DFT results

* Pt2CuAl (Pmmm): DFT-r2SCAN volume 14 Å³ per atom
* CdZn5Se3Te3 (P3m1): PET-OMAD-S (machine-learned potential) volume 26 Å³ per atom
* SrAgO2 (C2/m): DFT-r2SCAN volume 15 Å³ per atom
* Sr2AlNbO6 (I4/m): DFT-HSE06 (remark: doubtful) volume 12 Å³ per atom
* Na2LiVS2Se2 (P2): DFT-r2SCAN volume 36 Å³ per atom
* ScFeIn (I4mm): DFT-r2SCAN (remark: doubtful) volume 18 Å³ per atom
* NaAgF6 (R-3), under uniaxial strain of +1% in the [1-100] direction: DFT-PBEsol (remark: doubtful: two programs disagree under PBEsol) volume 15 Å³ per atom
* Sc2SbSe (P4/mmm): DFT-PBEsol volume 22 Å³ per atom
* LiZrSe2 (P-3m1), +1.5% uniaxial strain along [0001]: DFT-r2SCAN volume 20 Å³ per atom
* Na3Ca3P2Sb (P-62m): PET-OMat-S (machine-learned potential) volume 25 Å³ per atom
* KGaAsH (P3m1): DFT-r2SCAN volume 21 Å³ per atom
* LiGaSSe (I2_12_12_1): PBEsol+D3 volume 21 Å³ per atom
* tetradymite-type Bi2Te2Se (R-3m), under uniaxial strain of +3% in the [1-100] direction: HSE06+D3(BJ) volume 31 Å³ per atom
* TiAu2 (P2/m): r²SCAN+rVV10 volume 17 Å³ per atom [measured: TiAu2 (I4/mmm): volume = 16.74 Å³/atom (diffraction)]
* RbKPdCl4 (Pmmm): vdW-DF2 volume 32 Å³ per atom
* Y3SbBi2 (P-3m1): MACE-MPA-0 (machine-learned potential) volume 31 Å³ per atom